How well do first-principles methods describe Gd5Si3 (P63/mcm)?

Lattice constant a
- experiment: 8.51 Å (Mn5Si3 type)
- experiment: 8.507 Å (Mn5Si3 type)
- experiment: 8.513 Å (diffraction)
- calculated, optB88-vdW: 8.557 Å
- calculated, BLYP: 8.641 Å
- calculated, rev-vdW-DF2: 8.532 Å
- calculated, HSE06 hybrid DFT: 8.619 Å
- calculated, AM05: 8.481 Å
- calculated, vdW-DF2: 8.701 Å
- calculated, RPBE: 8.666 Å
- calculated, optB86b-vdW: 8.528 Å
- calculated, r2SCAN meta-GGA: 8.612 Å
- calculated, DFT (PBE): 8.587 Å
- calculated, DFT (PBEsol): 8.486 Å
- calculated, HSEsol: 8.552 Å
- calculated, r2SCAN+rVV10: 8.588 Å
- calculated, PBE0: 8.61 Å

Density
- experiment: 7.212 g/cm³ (X-ray)
- calculated, r2SCAN meta-GGA: 7.07 g/cm³

Lattice constant c
- experiment: 6.39 Å (Mn5Si3 type)
- experiment: 6.421 Å (diffraction)
- experiment: 6.402 Å (Mn5Si3 type)
- calculated, HSE06 hybrid DFT: 6.378 Å
- calculated, r2SCAN meta-GGA: 6.364 Å
- calculated, rev-vdW-DF2: 6.358 Å
- calculated, rVV10: 6.427 Å
- calculated, BEEF-vdW: 6.401 Å
- calculated, r2SCAN+D3: 6.307 Å
- calculated, vdW-DF3-opt2: 6.349 Å
- calculated, DFT (PBEsol): 6.266 Å
- calculated, PBE0: 6.388 Å
- calculated, optB86b-vdW: 6.344 Å
- calculated, DFT (PBE): 6.395 Å
- calculated, optB88-vdW: 6.409 Å
- calculated, PBE+D3: 6.255 Å
- calculated, r2SCAN0: 6.388 Å

Volume
- experiment: 25.19 Å³/atom (diffraction)
- calculated, HSE06 hybrid DFT: 25.65 Å³/atom
- calculated, DFT (PBEsol): 24.46 Å³/atom
- calculated, r2SCANh: 25.63 Å³/atom
- calculated, DFT (PBE): 25.52 Å³/atom
- calculated, HSEsol: 24.94 Å³/atom
- calculated, revPBE+D3: 24.01 Å³/atom
- calculated, PBE0: 25.63 Å³/atom
- calculated, DFT-LDA: 23.47 Å³/atom
- calculated, r2SCAN meta-GGA: 25.56 Å³/atom
- calculated, LAK: 26.28 Å³/atom
- calculated, vdW-DF3-opt2: 24.96 Å³/atom
- calculated, MACE-MPA-0 (a learned potential that was trained on PBE), at its own relaxed structure and not DFT's: 25.37 Å³/atom
- calculated, optB88-vdW: 25.4 Å³/atom
- calculated, AM05: 24.52 Å³/atom